Au2CuPbSe4 [I-42m] by PET-OMat-S (machine-learned potential) => bulk modulus K 55 GPa
hexagonal Y3FeGa5 [P-62m] by SevenNet-l3i5 (machine-learned potential) => bulk modulus K 74 GPa
monoclinic Cu2ZnSiSe2Te2 [C2] by PET-OMAD-S+D3(BJ) (machine-learned potential) => bulk modulus K 70 GPa
CoIn2SiO6 [R3] by CHGNet 0.3.0 (machine-learned potential) => bulk modulus K 105 GPa
rhombohedral Au3NO3Se [R3c] by PBEsol => bulk modulus K 57 GPa
hexagonal Pd4Co5Ni [P-6m2] by MACE-MPA-0 (machine-learned potential) => bulk modulus K 178 GPa
Hf3ZrFe4 [P4/mmm] by PET-OMat-S (machine-learned potential) => bulk modulus K 165 GPa
rhombohedral MoPt4 [R-3m] by PBEsol => bulk modulus K 286 GPa
rhombohedral ZnTe [R3m] by PET-OMat-S (machine-learned potential) => bulk modulus K 41 GPa [experiment: ZnTe (zincblende, F-43m): bulk modulus = 51 GPa]
tetragonal MnFe5Co2 [I4/mmm] by PET-OMat-S (machine-learned potential) => bulk modulus K 181 GPa
orthorhombic SrFe2O4 [Imma] by SevenNet-l3i5 (machine-learned potential) => bulk modulus K 128 GPa
Cr8N [P42/mnm], on the lattice of V8N by PBEsol => bulk modulus K 152 GPa
orthorhombic V3Ga3Al2 [Pmmm] by HSE06 => bulk modulus K 144 GPa
GdAG (Gd3Al5O12), lattice parameters set to Gd3Ga5O12 values by PET-OMat-S (machine-learned potential) => bulk modulus K 118 GPa
Cr4Co2CAs [P-3m1], on the lattice of Cr4Zn2CAs by PBEsol => bulk modulus K 128 GPa
orthorhombic TaV3Pd4 [Pmm2] by PET-OMat-S (machine-learned potential) => bulk modulus K 183 GPa
cubic NbMnNiAl [F-43m] by HSE06 (remark: doubtful: a missing or small moment may come from starting with too little spin, or none) => bulk modulus K 201 GPa
trigonal Ni7Cu2 [P-31m] by r2SCAN => bulk modulus K 204 GPa
hexagonal Pd2AsTe [P-6m2] by PBEsol => bulk modulus K 127 GPa
trigonal Al9Y3N2 [P-3m1] by HSE06 => bulk modulus K 86 GPa
trigonal CTi2 [P-3m1] by GFN1-xTB (tight binding) => bulk modulus K 208 GPa
cubic Sc2GeTe4 [Fd-3m] by PBEsol => bulk modulus K 43 GPa
cubic Ti3SnO [Pm-3m] by PBEsol => bulk modulus K 155 GPa
Ti2Co3Si [P63/mmc] by MACE-MPA-0 (machine-learned potential) => bulk modulus K 202 GPa
rhombohedral SrZrO3 [R-3] by PET-OMat-S (machine-learned potential) => bulk modulus K 113 GPa [experiment: SrZrO3 (Pnma): bulk modulus = 157 GPa (powder, quoted from McKnight et al. and Knight and Bull)]
monoclinic Mg2CdHg3O6 [C2/m] by r2SCAN => bulk modulus K 101 GPa
rock salt AlP by BLYP => bulk modulus K 79 GPa [experiment: AlP (F-43m): bulk modulus = 95 GPa]
tetragonal SrPt3B [P4mm] by PBEsol => bulk modulus K 166 GPa
Sc3Ni2Ag [P4/mmm] by r2SCAN => bulk modulus K 104 GPa
MgCdHg2Te4 [I-42m] by PET-MAD-S 1.6+D3(BJ) (machine-learned potential) => bulk modulus K 40 GPa
tetragonal Y2Mn3NiSi4 [P-4m2] by SevenNet-l3i5 (machine-learned potential) => bulk modulus K 121 GPa
tetragonal CaZrN2 [P4/nmm] by PBEsol => bulk modulus K 121 GPa